Within r2SCAN+D3(BJ), Nb₃SnS₇Se [P3m1] is found to have a mean atomic volume of 20.6 A^3/atom. Within PET-OMAD-S+D3(BJ) (machine-learned potential), Zr₂SnS₅Se [P3m1] is found to have a mean atomic volume of 21.0 A^3/atom. CaMg₂AsBi [P3m1] was studied in r2SCAN meta-GGA, where its mean atomic volume equals 26.6 A^3/atom. MgZnHf₄In₆ [C2/m] was studied in optPBE-vdW, where its density of electronic states g(E) within roughly 0.4 eV on either side of the Fermi level equals 0.418 states/eV per atom and its ΔE_mix vs. Cmmm MgHf₂In₃ and Cmmm ZnHf₂In₃ equals 2.823 meV/atom. Within HSEsol, BaCaMgTe₃ [Cmcm] ((100) in-plane biaxial strain of +1.5%) is found to have a calculated minimum direct band gap of 2.372 eV. NaLi₂VO₄ [I4̄2m] was studied in BLYP, where its average electronic part of the relative permittivity equals 3.124, its n_avg (long-wavelength limit, mean over directions) equals 1.768 and its birefringence Δn (ne − no) equals 0.031. Hf₂S₂SeTe [P3m1] was studied in r2SCAN+rVV10, where its mean atomic volume equals 25.0 A^3/atom. YZr₂Rh₃ [P4/mmm] was studied in DFT (PBEsol), where its unit-cell edge length a equals 3.256 angstrom, its lattice parameter c equals 10.21 angstrom, its density equals 8.893 g/cc, its average distance from each atom to its closest neighbor equals 2.807 angstrom and its mean nearest-neighbour (NN) distance of rhodium for a coordination number of 13 equals 3.007 angstrom. Within optB88-vdW, AlB2-type yttrium diboride is found to have a mean atomic volume of 12.1 A^3/atom. Measurements on it find a volume of 11.98 Å³/atom (diffraction). Within r2SCAN+D3(BJ)-ATM, PoTeCl₂ [C2/m] is found to have a ΔHf of -0.52 eV atom⁻¹. Within r2SCAN meta-GGA, SrIrGe₂ [R3̄m] is found to have a ΔHf of -0.58 eV atom⁻¹. Within r2SCAN meta-GGA, ZrGaCd2 [I4/mmm] (on the lattice of ZrGaTl2) is found to have a density of electronic states g(E) within roughly 0.2 eV on either side of the Fermi level of 0.844 states/eV per atom and a mean Fermi speed of 4.212 10⁵ m/s. ordered GaAs₀.₂₅Sb₀.₇₅ [I4̄2m] was studied in HSE06 hybrid DFT, where its lowest ω_opt(Γ) (< 0 if imaginary) equals 63.94 cm-1. Within DFT-LDA, Sc₆N₃S₂O [C2/m] (remark: doubtful: it includes the strain energy of another functional's geometry) is found to have a ΔHf of -2.38 eV atom⁻¹. Ac₂SH₄ [R3̄m] was studied in HSE06 hybrid DFT, where its calculated minimum direct band gap equals 3.542 eV and its hole effective mass mh* harmonically averaged over directions equals 0.399 m_e. Within DFT (PBEsol), Li₂Tl₂SSe₃ [C2] is found to have a calculated Eg of 0.87 eV. TeSe₃O₈ [Ama2] was studied in r2SCAN+D3(BJ), where its mean atomic volume equals 15.0 A^3/atom. Within PBEsol0, BaYCuSe3 [Cmcm] is found to have a mean atomic volume of 25.0 A^3/atom. InBiO₂ [P6₃/mmc] was studied in rev-vdW-DF2, where its ΔHf equals -1.35 eV atom⁻¹. half-Heusler TiNiGe [F-43m] was studied in DFT (PBEsol), where its polycrystalline shear modulus in the Voigt-Reuss-Hill approximation equals 91.02 GPa, its E_VRH equals 229.8 GPa, its C11 equals 266.5 GPa, its C12 equals 108.6 GPa, its C44 equals 100.1 GPa and its maximum zone-centre phonon frequency ω_max of the modelled cell equals 300.5 cm-1. Within r2SCAN+D3(BJ), BiSbSeTe2 [P2/m] (+1.5% uniaxial strain along [010]) is found to have a mean atomic volume of 32.2 A^3/atom. ZrTaNiSi₃ [Amm2] was studied in HSE06 hybrid DFT, where its density of electronic states g(E) within roughly 0.2 eV on either side of the Fermi level equals 0.322 states/eV per atom. Within DFT (PBEsol), B₃NP₂ [Imm2] (under uniaxial strain of +3% in the [010] direction, other dimensions fixed) is found to have an E(ε) − E(0) of 12.84 meV/atom and a σ (uniaxial, tension positive) of 14.09 GPa. Sc₂In₂Se₅S [Cm] was studied in r2SCAN+D3(BJ), where its hole effective mass mh* harmonically averaged over directions equals 0.451 m_e, its polycrystalline shear modulus in the Voigt-Reuss-Hill approximation equals 17.58 GPa, its E_VRH equals 45.35 GPa and its Poisson's ratio νH in the Hill approximation equals 0.290. Within HISS+SOC, MoRu₂Ag [P4/mmm] is found to have a calculated Eg of 0.00 eV. Cd₃Cu [Pmm2] was studied in PET-OMAD-S (machine-learned potential), where its ΔHf equals 0.05 eV atom⁻¹. Within DFT (PBEsol), ordered PbS₀.₆Se₀.₄ [R3̄m] (under uniaxial strain of -4.5% in the [0001] direction, other dimensions fixed) (remark: without LO-TO splitting) is found to have an ω_max(Γ) of 237 cm-1. Within DFT (PBEsol), Rb2TeBr6 [I4/m] is found to have an average electronic part of the relative permittivity of 4.202, a n_avg (long-wavelength limit, mean over directions) of 2.050 and a birefringence Δn (ne − no) of -0.014. Al₆Si₅ [R3̄c] was studied in r2SCAN meta-GGA, where its lowest ω_opt(Γ) (< 0 if imaginary) equals 72.78 cm-1. Within DFT-LDA, B82-Zr₂Al is found to have a density of electronic states g(E) within roughly 0.2 eV on either side of the Fermi level of 0.905 states/eV per atom. Within r2SCAN meta-GGA, NbAgCo₃Ni [R3m] is found to have a unit-cell edge length a of 4.700 angstrom, a lattice parameter c of 11.99 angstrom, a density of 9.469 g/cc, an average distance from each atom to its closest neighbor of 2.485 angstrom, a minimum first-shell distance around Ni of 2.408 angstrom and a distance from nickel to the furthest atom in its first coordination sphere of 2.424 angstrom. Within r2SCAN+rVV10, YZnNiGe2 [I-4m2] is found to have a density of electronic states g(E) within roughly 0.2 eV on either side of the Fermi level of 0.221 states/eV per atom.